Y2GeO5 (C2/c): theory against experiment

Volume. Calculations give 13.92 Å³/atom with PET-OMAD-S (machine-learned potential), 14.12 Å³/atom with DFT-r2SCAN, 13.87 Å³/atom with r2SCAN+rVV10, 14.71 Å³/atom with SevenNet-0 (machine-learned potential), 14.55 Å³/atom with PET-OMat-S (machine-learned potential), 14.58 Å³/atom with DFT-PBE, 13.92 Å³/atom with DFT-PBEsol and 14.22 Å³/atom with DFT-HSE06. Experiment gives 14.09 Å³/atom (300 K, diffraction).